First-principles data

In experiments on Xe (P63/mmc), a = 4.34 Å (film, 26 K). In experiments on Xe (fcc, Fm-3m) at ambient pressure, the density is 3.784 g/cm³ (4 K). We ran HSE06+D3 on hexagonal Xe (P63/mmc) (under 8 GPa pressure) and found that its lattice constant a is 3.744 Å, its lattice constant c is 6.117 Å, its density is 5.874 g/cm³, its mean distance to the nearest neighbour is 3.744 Å, its shortest distance from Xe to its first shell of neighbours is 3.744 Å and its longest distance from Xe to its first shell of neighbours is 3.745 Å.
We ran PBEsol on rhombohedral Mn3Cu3Se8 (R-3m) (120-degree spin ordering) and found that its mean distance to the nearest neighbour is 2.374 Å.
We ran r²SCAN+D3(BJ) on monoclinic C2I4O2Pt2 (C2/c) (-2.25% biaxial strain parallel to (001)) and found that its lattice constant a is 10.43 Å, its lattice constant b is 8.769 Å, its lattice constant c is 13.30 Å, its density is 5.576 g/cm³, its mean distance to the nearest neighbour is 1.879 Å and its shortest distance from Pt to its first shell of neighbours is 1.845 Å.
When tetragonal Y6Ru4ZnCd (P4/mmm) (-2.25% [001] uniaxial strain, lateral dimensions fixed) is calculated with PET-MAD-S 1.6 (machine-learned potential), the energy relative to the unstrained cell is 3.909 meV/atom and the uniaxial stress, positive in tension is -2.739 GPa.
We ran TPSS on orthorhombic CoReS4 (Cmmm) and found that its density of states within about 0.2 eV of the Fermi level is 0.830 states/eV per atom.
When trigonal Hf2Nb2CN (P3m1) is calculated with MACE-MPA-0 (machine-learned potential) (remark: without LO-TO splitting), the top optical phonon is 543 cm⁻¹.
When tetragonal Sc2HfPd (P4/mmm) is calculated with r2SCAN, the bulk modulus is 93 GPa.
We ran PBEsol on C4H7BrINTe2 (Cc) (at 6 GPa) and found that its volume is 12.2 Å³ per atom.
When rhombohedral Pt5Cu2Ni (R-3m) is calculated with BEEF-vdW, the density of states within about 0.2 eV of the Fermi level is 1.079 states/eV per atom, the spin polarisation near the Fermi level is -10.23 % and the largest spin moment on one atom is 0.695 μB.
Experiment gives C18H4Cl4N4S4 (P-1) at ambient pressure a volume of 13.47 Å³/atom (93 K, diffraction). When C18H4Cl4N4S4 (P-1) (at 1.5 GPa) is calculated with rVV10, the volume is 12.5 Å³ per atom.
We ran optB88-vdW on triclinic C9H11ClN2O (P-1) (remark: doubtful) and found that its hole mass (harmonic mean over directions) is 1.970 m_e.
We ran SevenNet-l3i5 (machine-learned potential) on tetragonal Sr4Ga2C (I41/amd) and found that its shear modulus (Hill average) is 19.24 GPa, its Young's modulus (Hill average) is 48.30 GPa, its elastic constant C11 is 60.19 GPa, its elastic constant C12 is 18.02 GPa, its elastic constant C13 is 23.39 GPa and its elastic constant C33 is 46.79 GPa.
When tetragonal Pb3CdS4 (P4/mmm) (P4mm ordering) is calculated with HSE06, the calculated band gap is 0.73 eV.
We ran r2SCAN on tetragonal CuFeSb (P4/nmm) and found that its volume is 15.9 Å³ per atom.
We ran HSE06 on triclinic Sr4As2ClBr (P1) and found that its calculated band gap is 2.08 eV.
When trigonal PdAg2Cu3Sn6 (P3m1) is calculated with vdW-DF-cx, the density of states within about 0.4 eV of the Fermi level is 0.366 states/eV per atom.
We ran PBEsol on rhombohedral In3GaAsSb3 (R3m) (+1.6% biaxial strain parallel to (10-10)) and found that its strain normal to the (10-10) plane is -1.228 %.
We ran r²SCAN+rVV10 on hexagonal La6CoSn2 (P-62m) (+1.5% biaxial strain parallel to (0001)) and found that its volume is 30.7 Å³ per atom.
When orthorhombic CoIr2Ni3GeSi5 (Pmm2) is calculated with rMS-RPBEl, the net moment is 0.05 μB per atom.
Measurements on TiMnO3 (R3c) at ambient pressure find an ordered moment of 3.9 μB (for Mn, at 2 K, by neutron diffraction). When LiNbO3-type TiMnO3 (under 7.5 GPa pressure) is calculated with r2SCAN, the largest spin moment on one atom is 4.401 μB.
When CuCd2AlTe4 (I-42m) is calculated with PBEsol, the lowest optical phonon at the zone centre (negative if imaginary) is 44.51 cm⁻¹.
We ran r²SCAN+SOC on tetragonal Sc6AlSn (P4/mmm) and found that its density of states within about 0.2 eV of the Fermi level is 1.697 states/eV per atom.
We ran GW (G0W0 from r²SCAN) on tetragonal CS2 (P42/mnm) and found that its calculated smallest direct gap is 5.526 eV.
When tetragonal Ta2CoPt2CuAl2 (P-4m2) is calculated with LDA, the density of states within about 0.2 eV of the Fermi level is 0.663 states/eV per atom, the spin polarisation near the Fermi level is -38.19 % and the largest spin moment on one atom is 0.846 μB.
When triclinic La4Ni3PtO10 (P-1) (-1% biaxial strain parallel to (001)) is calculated with PBEsol (remark: doubtful), the volume is 12.4 Å³ per atom.
We ran HSE06 on tetragonal V2GaS4 (I41/amd) (-1% [110] uniaxial strain) (remark: doubtful: the run may have ended in a false, metastable or unconverged electronic or spin state) and found that its density of states within about 0.4 eV of the Fermi level is 0.162 states/eV per atom.
When spinel CdGa2O4 (Fd-3m) (at 4 GPa) is calculated with PBEsol, the mean electron mass is 0.20 electron masses.
We ran PBEsol on cubic Ru2CoSn (F-43m) (same cell size and shape as Fe2CoSn) and found that its net moment is 0.52 μB per atom.
When cubic CSe2 (Pa-3) is calculated with LAK, the calculated smallest direct gap is 2.703 eV.
We ran WC on hexagonal CaLaPt2Ni6B2 (P6/mmm) (+1% biaxial strain parallel to (0001)) and found that its volume is 13.5 Å³ per atom.
When Pt2In3 (P-3m1) is calculated with r2SCAN, the energy of formation is -0.59 eV per atom.
When monoclinic Cu2GeS3 (Cm) (Cm ordering) is calculated with HSE06, the density of states within about 0.4 eV of the Fermi level is 0.153 states/eV per atom.